Simulation summary

formula; space group; system; method; remark; result; lab value
VZr2N3; I4/mmm; constrained to the HfZr2N3 lattice; WC; -; "electronic density of states near the Fermi level (within about 0.2 eV) 0.538 states/eV per atom; near-E_F spin polarization 37.87 %; largest single-site spin moment (m_max) 1.587 μ_B"; -
ScTaInC; P-6m2; -; PBEsol; -; electronic density of states near the Fermi level (within about 0.2 eV) 0.343 states/eV per atom; -
δ′-NbN; -; -; optB88-vdW; -; "electronic density of states near the Fermi level (within about 0.2 eV) 0.324 states/eV per atom; average Fermi velocity 3.997 10⁵ m/s; Hill-averaged shear modulus G_H 173.9 GPa; isotropic Young's modulus in the Voigt–Reuss–Hill (VRH) scheme 439.3 GPa; c11 455.6 GPa; c12 257.8 GPa"; "NbN (hexagonal epsilon-NbN, P63/mmc): shear modulus = 200.5 GPa (ceramic, 300 K, ultrasonic interferometry); NbN (ε, hexagonal, P63/mmc): Young's modulus = 480 GPa"
HfMoSe2Te2; P2/m; -; r²SCAN+rVV10; -; electronic density of states near the Fermi level (within about 0.2 eV) 0.615 states/eV per atom; -
AgAl; P-6m2; +1% (0001) biaxial strain; PBE; -; "electronic density of states near the Fermi level (within about 0.2 eV) 0.251 states/eV per atom; average Fermi velocity 9.793 10⁵ m/s"; -
α-WP2; -; +0.8% axial strain in the [010] direction; PBEsol; -; "electronic density of states near the Fermi level (within about 0.2 eV) 0.278 states/eV per atom; strain energy E_s 0.823 meV atom⁻¹; uniaxial stress (+ tensile, − compressive) 2.330 GPa"; -
SbO2; P42/mnm; -; PBE; -; electronic density of states near the Fermi level (within about 0.2 eV) 0.305 states/eV per atom; -
NiSb; P63/mmc; started as wurtzite; LDA; -; "electronic density of states near the Fermi level (within about 0.2 eV) 0.665 states/eV per atom; ΔE (vs. P63/mmc phase) 374.3 meV atom⁻¹"; -
delta-WN; P-6m2; +1.6% (0001) biaxial strain; PBE; -; "electronic density of states near the Fermi level (within about 0.2 eV) 0.529 states/eV per atom; average Fermi velocity 6.807 10⁵ m/s; average of the two in-plane principal stresses (tension taken as positive) 9.282 GPa"; -
TiVO4; Cmmm; -; r2SCAN; -; "electronic density of states near the Fermi level (within about 0.2 eV) 0.432 states/eV per atom; near-E_F spin polarization 100 %; largest single-site spin moment (m_max) 1.039 μ_B"; -
PbGe; I-4m2; -; rSCAN; -; "electronic density of states near the Fermi level (within about 0.2 eV) 0.504 states/eV per atom; average Fermi velocity 11.76 10⁵ m/s"; -
Mo; -; -; PBEsol; -; "electronic density of states near the Fermi level (within about 0.2 eV) 0.620 states/eV per atom; average Fermi velocity 8.052 10⁵ m/s; Hill-averaged shear modulus G_H 124.7 GPa; isotropic Young's modulus in the Voigt–Reuss–Hill (VRH) scheme 325.8 GPa; c11 492.4 GPa; c12 174.2 GPa"; shear modulus = 125 GPa (polycrystal, 293 K), Young's modulus = 343 GPa (single crystal or bulk), C11 = 460 GPa (bcc), C12 = 176 GPa (single crystal, 293 K, ultrasonic)
rhombohedral Sb; R-3m; under 1.5 GPa pressure; PBEsol; doubtful: the k-mesh, or the interpolation on it, may be too coarse; electronic density of states near the Fermi level (within about 0.2 eV) 0.087 states/eV per atom; -
TaSnSe4; P2/m; -; r2SCAN; -; electronic density of states near the Fermi level (within about 0.2 eV) 0.402 states/eV per atom; -
InGaTe2; C2/m; -; r²SCAN+D3(BJ); -; electronic density of states near the Fermi level (within about 0.2 eV) 0.429 states/eV per atom; -
CoAgCu; Imm2; under 6 GPa pressure; PBEsol; -; "electronic density of states near the Fermi level (within about 0.2 eV) 1.339 states/eV per atom; average Fermi velocity 2.303 10⁵ m/s; near-E_F spin polarization -75.85 %; largest single-site spin moment (m_max) 1.530 μ_B"; -
Ti2CuAl; P3m1; -; PBEsol; -; "electronic density of states near the Fermi level (within about 0.2 eV) 0.574 states/eV per atom; average Fermi velocity 2.653 10⁵ m/s"; -
WReS4; P-6m2; on the lattice of WReSe4; PBEsol; -; electronic density of states near the Fermi level (within about 0.2 eV) 0.407 states/eV per atom; -
Li2AgNbO4; P-6m2; under 12 GPa pressure; PBEsol; -; electronic density of states near the Fermi level (within about 0.2 eV) 0.181 states/eV per atom; -
MgPb; P63/mmc; -; WC; -; "electronic density of states near the Fermi level (within about 0.2 eV) 0.502 states/eV per atom; average Fermi velocity 8.283 10⁵ m/s"; -
antiperovskite Fe3RhN; -; +0.5% (001) biaxial strain; PBEsol; -; "electronic density of states near the Fermi level (within about 0.2 eV) 1.084 states/eV per atom; near-E_F spin polarization -17.42 %; largest single-site spin moment (m_max) 2.416 μ_B; strain energy E_s 0.652 meV atom⁻¹; average of the two in-plane principal stresses (tension taken as positive) 2.020 GPa"; -
hcp Mg; -; -; LDA (VWN); -; "electronic density of states near the Fermi level (within about 0.2 eV) 0.384 states/eV per atom; average Fermi velocity 10.06 10⁵ m/s"; -
WNi2Al; Fm-3m; -; PBEsol; -; electronic density of states near the Fermi level (within about 0.2 eV) 0.649 states/eV per atom; -
ScGe; Cmcm; -; PBEsol; -; "electronic density of states near the Fermi level (within about 0.2 eV) 0.501 states/eV per atom; average Fermi velocity 4.450 10⁵ m/s"; -
B1 HgTe; -; -; r2SCAN; -; "electronic density of states near the Fermi level (within about 0.2 eV) 0.536 states/eV per atom; average Fermi velocity 8.396 10⁵ m/s"; -
SnIn2Te4; -; sheet; PBEsol; -; electronic density of states near the Fermi level (within about 0.2 eV) 0.258 states/eV per atom; -
TaWN2; Pmm2; +0.5% (010) biaxial strain; PBE; -; "electronic density of states near the Fermi level (within about 0.2 eV) 0.391 states/eV per atom; average Fermi velocity 5.098 10⁵ m/s"; -
PtCoNi2Ge2Si2; Pm; -1% (010) biaxial strain; PBE; -; "electronic density of states near the Fermi level (within about 0.2 eV) 0.319 states/eV per atom; strain energy E_s 1.040 meV atom⁻¹; average of the two in-plane principal stresses (tension taken as positive) -1.493 GPa"; -
SrGa2In2; Imm2; -2.4% (010) biaxial strain; r²SCAN+D3(BJ); -; electronic density of states near the Fermi level (within about 0.2 eV) 0.280 states/eV per atom; -
Sr2AgO4; I4/mmm; -; revTPSS; doubtful; electronic density of states near the Fermi level (within about 0.2 eV) 0.116 states/eV per atom; -
ZrTi3Si2Ge2; Pmm2; -; PBEsol; -; electronic density of states near the Fermi level (within about 0.2 eV) 0.482 states/eV per atom; -
Pt3Au5; P4mm; constrained to the Ni3Au5 lattice; r2SCAN; -; electronic density of states near the Fermi level (within about 0.2 eV) 0.598 states/eV per atom; -